{"compound": "dilithium carbonate (Li2CO3)", "space_group": "C2/c", "method": "HSE06 hybrid DFT", "computed minimum direct energy gap [eV]": 7.274, "experiment": "optical gap = 7.5 eV (roughly, between 7.1 and 7.6 eV by the onset's assumed shape, at 295 K, by reflection electron energy loss spectroscopy)"}
{"compound": "Sn3PtS6Se2", "space_group": "Cm", "method": "HSE06@PBE", "computed electronic band gap [eV]": 1.3}
{"compound": "CaCuZrO4", "space_group": "I4mm", "method": "SevenNet-l3i5 (machine-learned potential)", "lowest q = 0 optical phonon frequency ν_opt (minus sign if imaginary) [cm^-1]": -53.78}
{"compound": "WMo", "space_group": "Amm2", "system": "-1.5% uniaxial strain parallel to [010]", "method": "DFT-LDA", "density of states within about 0.2 eV of the Fermi energy [states/eV per atom]": 0.552}
{"compound": "boron monophosphide (BP)", "space_group": "F-43m", "system": "same cell size and shape as BAs", "method": "r2SCAN meta-GGA", "harmonic mean of the directional hole effective masses [m_0]": 0.262}
{"compound": "WPd2NiSi2", "space_group": "P3m1", "method": "DFT (PBEsol)", "density of states within about 0.2 eV of the Fermi energy [states/eV per atom]": 0.636}
{"compound": "calcium metaniobate (CaNb2O6)", "space_group": "R3", "method": "DFT (PBEsol)", "remark": "doubtful", "harmonic mean of the directional hole effective masses [m_0]": 3.670}
{"compound": "TiSn3S8", "space_group": "R-3m", "system": "-1% uniaxial strain parallel to [1-100]", "method": "DFT-LDA", "computed minimum direct energy gap [eV]": 0.399}